Calculations on body-centered cubic nickel (at 5 GPa) with MEAM (force field) yield a mean atomic volume of 10.6 Å^3/atom. When Ni (Fm-3m) at ambient pressure is measured, the volume is 10.94 Å³/atom (293 K, diffraction).

With PBEsol, we obtain for ordered MnTe0.75Se0.25 (R-3m, No. 166) (+0.75% uniaxial strain along [0001]) a mean atomic volume of 21.7 Å^3/atom.